{"formula": "LaGe2TaO6", "sg": "No. 12", "xc": "HSE06@PBE", "calculated smallest direct gap [eV]": 3.529}
{"formula": "GaTe", "case": "two-dimensional structure, uniaxially strained in-plane by +2%, normal to a shortest lattice vector", "xc": "HSE06@PBE", "electron affinity [eV]": 3.2}
{"formula": "Pt6Si5", "sg": "P21/m", "case": "-3% uniaxial strain along [010]", "xc": "GGA-PBEsol", "volume [Å³/atom]": 15}
{"formula": "Ga6N5P", "sg": "P3m1", "xc": "DFT-LDA", "density of states within about 0.4 eV of the Fermi level [states/eV per atom]": 0.050}
{"formula": "VHfS4", "sg": "No. 115", "xc": "SevenNet-0 (machine-learned potential)", "remark": "doubtful", "volume [Å³/atom]": 18}
{"formula": "WTl8SSe6", "sg": "No. 156", "xc": "r2SCAN meta-GGA", "remark": "doubtful: it includes the strain energy of another functional's geometry", "formation energy [eV/atom]": 0.0}
{"formula": "double perovskite WMgSr2O6", "sg": "No. 87", "xc": "GGA-PBE", "calculated band gap [eV]": 3.0, "experimental value": "band gap 3.6 eV (powder, diffuse reflectance)"}
{"formula": "Sn7Ir5", "sg": "No. 107", "case": "-3% isotropic strain within the (001) plane", "xc": "PET-OMAD-S (machine-learned potential)", "volume [Å³/atom]": 19}
{"formula": "spinel Cr2HgS4", "case": "under uniaxial strain of -3% in the [110] direction", "xc": "HSE06 hybrid DFT", "largest spin moment on one atom [μB]": 3.044, "experimental value": "unstrained Cr2HgS4 (Fd-3m): ordered moment 2.71 μB (for Cr, 4.2 K)"}
{"formula": "Ga5AlP4As2", "sg": "Cm", "xc": "GFN1-xTB (tight binding)", "lowest optical phonon at the zone centre (negative if imaginary) [cm⁻¹]": 63.35}
{"formula": "cubic CoLaO3", "xc": "HSEsol", "remark": "doubtful", "magnetic moment [μB/atom]": 0.0, "experimental value": "CoLaO3 (phase not stated): saturation moment per atom 0.12 μB (10 K, tensile-strained epitaxial film on LSAT(110), magnetization curve)"}
{"formula": "Cd6S3SeTe2", "sg": "No. 156", "case": "+3% isotropic strain within the (11-20) plane", "xc": "PET-OMat-S (machine-learned potential)", "volume [Å³/atom]": 31}
{"formula": "Sb", "sg": "R-3m", "case": "started as P21/m", "xc": "DFT-LDA", "remark": "doubtful", "density of states within about 0.4 eV of the Fermi level [states/eV per atom]": 0.426}
{"formula": "Pt2CuAl6", "sg": "I4/mmm", "xc": "GGA-PBE", "lowest optical phonon at the zone centre (negative if imaginary) [cm⁻¹]": 85.21}
{"formula": "Sn3Pb4Se7", "sg": "No. 166", "case": "-2% isotropic strain within the (0001) plane", "xc": "MACE-MPA-0 (machine-learned potential)", "energy relative to the unstrained cell [meV/atom]": 3.990, "mean in-plane stress, positive in tension [GPa]": -1.099}
{"formula": "VPbKO4", "sg": "No. 62", "xc": "PBE+U", "magnetic moment [μB/atom]": 0.0}
{"formula": "tetragonal perovskite NbKO3", "xc": "HSE06 hybrid DFT", "calculated smallest direct gap [eV]": 3.811}
{"formula": "Ga2AlP3", "sg": "Cc", "xc": "GFN1-xTB (tight binding)", "volume [Å³/atom]": 22}
{"formula": "H2TeO3", "sg": "No. 1", "xc": "r2SCAN+D3(BJ)", "density [g/cm³]": 4.578, "mean distance to the nearest neighbour [Å]": 1.245, "lattice constant a [Å]": 4.410, "lattice constant b [Å]": 5.152, "lattice constant c [Å]": 5.899, "mean distance from the Te site to its 3 nearest neighbours [Å]": 1.905, "experimental value": "H2TeO3 (phase not stated): density 3 g/cm³ (298 K)"}
{"formula": "Ti3SrBa2O9", "sg": "No. 38", "case": "-0.8% isotropic strain within the (001) plane", "xc": "GGA-PBEsol", "electron effective mass [m_e]": 0.61}
{"formula": "NiPd2Co2", "sg": "No. 160", "xc": "GGA-PBEsol", "lattice constant a [Å]": 2.604, "lattice constant c [Å]": 31.31, "density [g/cm³]": 10.55, "mean distance to the nearest neighbour [Å]": 2.495}
{"formula": "B2NP", "sg": "No. 160", "xc": "GGA-PBE", "remark": "without LO-TO splitting", "highest zone-center phonon [cm-1]": 996}
{"formula": "zinc blende CdTe", "sg": "No. 216", "case": "under uniaxial strain of +0.5% in the [111] direction", "xc": "r2SCAN+D3(BJ)", "volume [Å³/atom]": 34, "experimental value": "unstrained CdTe (F-43m): volume 34.01 Å³/atom (diffraction)"}
{"formula": "NiFeP2Br2", "sg": "No. 6", "case": "at 6 GPa", "xc": "r2SCAN meta-GGA", "volume [Å³/atom]": 16}
{"formula": "Ni2CoMn", "sg": "No. 47", "case": "under uniaxial strain of +1.5% in the [010] direction", "xc": "r2SCAN meta-GGA", "magnetic moment [μB/atom]": 1.7}
{"formula": "NbInBa4O8", "sg": "No. 12", "case": "at 3 GPa", "xc": "GLLB-SC", "hole mass (harmonic mean over directions) [m_e]": 1.780}
{"formula": "FeMnGe", "sg": "No. 194", "case": "-0.5% isotropic strain within the (0001) plane", "xc": "DFT-LDA", "volume [Å³/atom]": 11}
{"formula": "Al3W", "sg": "No. 139", "xc": "EAM (force field)", "remark": "without LO-TO splitting", "highest zone-center phonon [cm-1]": 279}
{"formula": "LuLaGeI2", "case": "two-dimensional structure, +1.2% equibiaxial in-plane strain", "xc": "GGA-PBE", "hole mass (harmonic mean over directions) [m_e]": 0.420}
{"formula": "Ga2AlN3", "sg": "P3m1", "case": "+3% uniaxial strain along [11-20], other dimensions held", "xc": "DFT-LDA", "remark": "without LO-TO splitting", "highest zone-center phonon [cm-1]": 743}
{"formula": "PbO", "case": "two-dimensional structure", "xc": "HSE06 hybrid DFT", "ionization potential [eV]": 5.4}
{"formula": "MnKCsH6", "sg": "No. 216", "xc": "GGA-PBEsol", "bulk modulus [GPa]": 14}